According to r²SCAN, the bronze-phase titanium dioxide (110) surface (10.6 Å film) has an ionization potential of 7.61 eV. Measurements on TiO2 (P42/mnm) find an ionisation energy of 8.2 eV ((110) face).
According to PBEsol, the (11-20) surface of InAlPAs (R3m) (8.1 Å film) has an ionization potential of 5.35 eV.
At the optB88-vdW level, neutral v_S (next to 2 Bi and 4 Sb) in a sheet of BiSbSTe2 (20-atom cell) shows an ionization potential of 4.50 eV.
At the PBE level, the Sn2GeSeTe2 (010) surface (P21/m) (8.7 Å film) shows an ionization potential of 4.58 eV.
According to vdW-DF-C09, the GaInO3 (0001) surface (R-3) (9.4 Å film) has an ionization potential of 6.50 eV.
According to PBEsol, the (010) surface of TlTaS3 (Pnma) (7.1 Å film) has an ionization potential of 5.94 eV.
According to PBEsol, the ordered Mg0.4Zn0.6Te (010) surface (R3m) (6.6 Å film) has an ionization potential of 5.49 eV.
According to PBE+D3(BJ), the zincblende zinc sulfide (110) surface (11.4 Å film) has an ionization potential of 6.04 eV. In experiments on it, the ionisation energy is 7.5 eV ((110) face, photoemission).
According to rSCAN, the zincblende Si0.5Ge0.5 (110) surface (11.7 Å film, hydrogen-capped) has an ionization potential of 4.66 eV.
According to PBE, the wurtzite aluminum arsenide (10-10) surface (3.5 Å film) has an ionization potential of 5.62 eV. Experimentally, AlAs (F-43m) has an ionisation energy of 6 eV.
At the PBE level, a two-dimensional (2D) nanosheet of tungsten diselenide (WSe2) (under +1% of biaxial strain in its plane) shows an ionization potential of 5.15 eV.
According to PBEsol, the AlIn2P3 (010) surface (Imm2) (12.2 Å film) has an ionization potential of 5.30 eV.
According to HSEsol, the Pt3Mg2O8 (0001) surface (R-3m) (14.5 Å film) has an ionization potential of 8.18 eV.
At the PBE+U level, the VTaO5 (010) surface (P21/m) (7.5 Å film) shows an ionization potential of 6.38 eV.
According to r²SCAN, a two-dimensional (2D) nanosheet of platinum disulfide (PtS2) (P-3m1) (4 layers) has an ionization potential of 5.51 eV.
At the HSE06@PBE level, a two-dimensional (2D) nanosheet of ordered InSe0.5S0.5 (P3m1) (2 layers) (remark: doubtful) shows an ionization potential of 6.45 eV.